Computed values

Q: What does r²SCAN+rVV10 give for ordered GeSe0.5Te0.5 in #31 (+2.4% equibiaxial strain in (010))?
A: The longest center-to-vertex distance in the Ge coordination polyhedron is 2.759 angstrom and the strain perpendicular to the (010) plane is -1.195 %.

Task: estimate the hybrid DFT (HSE06) result for ScAgCu2F8 in #82 (+1.2% equibiaxial strain in (001)).
Answer: magnetization M 0.17 μB per atom

Q: What does PET-OMat-S (machine-learned potential) give for Sc3S4 in C2/m?
A: The frequency of the lowest Γ-point optical mode (negative values denote imaginary frequencies) is 137.4 cm⁻¹.

Q: What does r²SCAN+SOC give for InSbSe3 in #156 (remark: doubtful: it includes the strain energy of another functional's geometry)?
A: The E_form is -0.46 eV per atom.

Q: What does vdW-DF-C09 give for Ti4CrC2N3 in #160?
A: The DOS within ~0.2 eV of EF is 0.269 states/eV per atom, the spin polarization around the Fermi energy is -10.49 % and the largest local spin magnetic moment μ_spin is 2.144 Bohr magnetons.

Task: estimate the DFT-LDA result for ZrAuSb in #62 (remark: doubtful: it includes the strain energy of another functional's geometry).
Answer: E_form -0.43 eV per atom

Task: estimate the DFT (r2SCAN) result for Pd6AgAl2 in #69.
Answer: DOS within ~0.2 eV of EF 0.328 states/eV per atom

Q: What does PET-MAD-S 1.6 (machine-learned potential) give for BaAg2Pd in Cmcm (+0.8% biaxial strain in the (100) plane)?
A: The strain-induced change in total energy is 0.529 meV atom⁻¹ and the average in-plane normal stress (+ tensile, − compressive) is 0.436 GPa.

Q: What does TM give for cubic perovskite SrNbO3 in #221 (+1.6% equibiaxial strain in (111))?
A: The V/N is 13.4 Å³ per atom.
Experimentally, unstrained SrNbO3 (Pnma) has a volume of 13.07 Å³/atom (diffraction).

Task: estimate the BEEF-vdW result for Gd4BiSbN4 in #123 (remark: doubtful: it includes the strain energy of another functional's geometry).
Answer: E_form -0.78 eV per atom

Task: estimate the RS-DDH result for C6H8O5 in #13 (P = 3 GPa).
Answer: calculated minimum direct band gap 5.662 eV

Task: estimate the WC result for TiNi2Si6 in P-3m1 (-3% biaxial strain in the (0001) plane).
Answer: calculated band gap 0.00 eV

Q: What does HSE06+D3(BJ) give for C16H12N2O8PtS4 in #2 (P = 6 GPa) (remark: doubtful: the cell isn't fully relaxed)?
A: The average electron effective mass is 1.03 m₀.

Q: What does BEEF-vdW give for Ga2GeN in P63/mmc?
A: The DOS within ~0.2 eV of EF is 0.360 states/eV per atom.

Task: estimate the GLLB-SC result for CaSn2Te3 in P-3m1.
Answer: reciprocal of the direction-averaged inverse hole effective mass 0.168 m₀

Q: What does PET-OMat-S (machine-learned potential) give for TaIr7 in #225?
A: The bulk elastic modulus is 317 GPa.

Task: estimate the DFT (r2SCAN) result for BaAg2 in P6/mmm.
Answer: frequency of the lowest Γ-point optical mode (negative values denote imaginary frequencies) 68.50 cm⁻¹

Task: estimate the PET-OMat-S (machine-learned potential) result for Ag7Pt2 in #139.
Answer: V/N 17.1 Å³ per atom

Q: What does r²SCAN+rVV10 give for Mg4Au3Ga in #166?
A: The DOS within ~0.2 eV of EF is 0.269 states/eV per atom.

Task: estimate the DFT (PBEsol) result for IrNi12Ga3 in #123.
Answer: DOS within ~0.4 eV of EF 1.139 states/eV per atom, spin polarization around the Fermi energy -14.29 % and largest local spin magnetic moment μ_spin 0.513 Bohr magnetons

Task: estimate the rev-vdW-DF2 result for PoBiBr in #156.
Answer: V/N 35.8 Å³ per atom

Task: estimate the DFT (PBEsol) result for α-PbO2-type SnO2 in #60 ([001] axis strained uniaxially by -2.4%).
Answer: V/N 11.9 Å³ per atom
Experiment gives unstrained SnO2 (P42/mnm) a volume of 11.91 Å³/atom (diffraction).

Task: estimate the optB88-vdW result for Hf3NbO8 in #65.
Answer: DOS within ~0.4 eV of EF 0.409 states/eV per atom

Task: estimate the r²SCAN+rVV10 result for pyrite-type PtN2.
Answer: average electron effective mass 0.58 m₀

Task: estimate the DFT (r2SCAN) result for CrVCo4Al2 in #166.
Answer: magnetization M 0.62 μB per atom

Q: What does HISS give for W2MoCo3 in Pmm2 (+2.4% biaxial strain in the (010) plane)?
A: The V/N is 12.9 Å³ per atom.

Q: What does hybrid DFT (HSE06) give for Ag2ZnSiS2Te2 in #5?
A: The V/N is 25.5 Å³ per atom.

Task: estimate the DFT (PBEsol) result for Ba3ZnO4 in #167.
Answer: E_form -2.38 eV per atom

Q: What does hybrid DFT (HSE06) give for CaAu4As2 in #166?
A: The calculated band gap is 0.00 eV.

Q: What does CHGNet 0.3.0 (machine-learned potential) give for Ag6ZnGa in #187?
A: The V/N is 17.4 Å³ per atom.

Q: What does DFT (PBEsol) give for SrNiPdGe in #187 (keeping the SrNiPdSi lattice)?
A: The calculated band gap is 0.00 eV.

Task: estimate the hybrid DFT (HSE06) result for Ti7Ni6 in #166 (+1.5% equibiaxial strain in (0001)).
Answer: calculated band gap 0.00 eV